Calculated properties

Formula & Space group & Case & experiment & Theory & Remark & Result \\
\hline
Cd₁₁WAs₂₄ (001) & C222 & - & - & r2SCAN+rVV10 & - & surface energy 0.63 J/m2 \\
Rb₁₂O₅F₂ & C2/m & - & - & r²SCAN & - & volume 26.4 Å³/atom \\
AlIn₃O₆ & R3̄ & temperature: 300, carriers: electrons, doping: 19 & - & r²SCAN & - & longitudinal modulus, as AMSET was given it 288 GPa \\
AgPt₅Si & P4/mmm & - & - & GGA-PBEsol & - & formation energy -0.29 eV/atom \\
Cr₈Sc₇LaTe₈O₄₈ & P1̄ & - & - & r2SCAN+U & - & largest atomic moment 2.40 μB; magnetisation 0.00 T; lead of parallel spins over the best other order -6 meV per magnetic atom \\
AlInBaTe₄ (010) & I222 & slab: large & - & the study of adsorption in HSE06+D4 (starting from r2SCAN's structures) & - & adsorption energy of H by HSE06+D4 1.33 eV \\
PdGeTe & Pca2₁ & - & - & r²SCAN & - & shear modulus 46 GPa; Young's modulus 118 GPa \\
AgNiLa (001) & Pnma & NSP calculation & - & r²SCAN & - & surface energy 1.09 J/m2 \\
MnP-type CrP & Pnma & - & density = 5.46 g/cm³ (MnP type, powder, direct density measurement) & GGA-PBEsol & - & density 5.87 g/cm³; states at Fermi level 0.72 per eV per atom \\
Ga₂NiHo (170) & Cmcm & NSP calculation & - & r²SCAN & - & work function 3.37 eV \\
AgSr₈Ba₂₃O₃₂ & P4/mmm & - & - & r2SCAN0 & the magnetic order is undecided & magnetic moment 0.02 μB/atom \\
Ga₂ZnTe₄ & I4̄2m & - & Ga2ZnTe4 (defect chalcopyrite, I-4): band gap = 1.35 eV (298 K) & r2SCAN+rVV10 & - & calculated least direct gap 0.95 eV \\
IrYNaO₄ & Amm2 & neutral oxygen-site vacancy (V(O)) & - & r²SCAN & - & change of the net moment by a vacancy -0.27 μB \\
WTa₈Ti₇C₁₆ & P1̄ & - & - & r²SCAN & - & calculated band gap 0.00 eV \\
SnHfO₄ & P2/c & - & - & derived from HSE06, and from the study of self-trapping (r2SCAN, with the carrier's self-interaction removed), with any spin-orbit correction & - & calculated band gap, with any spin-orbit shift, less the depth of the self-trapped electron's level 3.68 eV \\
Sn₈Mg₈Sb₁₅N & C2 & - & - & HSEsol & - & density 4.88 g/cm³; energy above competing phases 91 meV/atom \\
Cd₃MgS₄ (110) & P4̄3m & - & - & band alignment in G0W0 (on r2SCAN's bands) & - & ionisation energy by G0W0 at the most stable face 7.52 eV; electron affinity by G0W0 4.40 eV \\
Ta₃HoO₉ & P2₁/m & gap: HSE06, wavelength: 589, thickness: 500 & - & r2SCAN with independent particles and HSE06's gap, at 589 nm & 4f levels left out & refractive index at 589 nm, if that lies below the direct gap 2.18; birefringence at 589 nm, if that lies below the direct gap 0.084 \\
G-phase Ni₁₆Mn₆Si₇ & - & - & Young's modulus = 220 GPa (polycrystal, Berkovich nanoindentation) & r²SCAN & - & shear modulus 93 GPa; Young's modulus 238 GPa \\
AgTa₈Zr₁₆C₁₆ & P1̄ & NSP calculation & - & r²SCAN & - & volume 14.9 Å³/atom \\
PtSrSi & P2₁3 & - & - & r²SCAN & - & calculated band gap 0.00 eV \\
palladseite (Pd₁₇Se₁₅) & - & (110) surface & - & r²SCAN & - & adsorption energy of C by r2SCAN 3.217 eV; adsorption energy of CH3 by r2SCAN 0.37 eV; adsorption energy of C less that of CH3 by r2SCAN 2.85 eV \\
BeHg₃Se₄ & I4̄2m & - & - & r2SCAN+rVV10 & - & volume 25.3 Å³/atom \\
BaSBr & Immm & - & - & an estimate of Ce³⁺'s light (r2SCAN+U ΔSCF and a learned potential's force constants) & - & estimated Stokes shift of Ce³⁺ 0.19 eV; estimated width of each of Ce³⁺'s two emission bands at 300 K 172 meV \\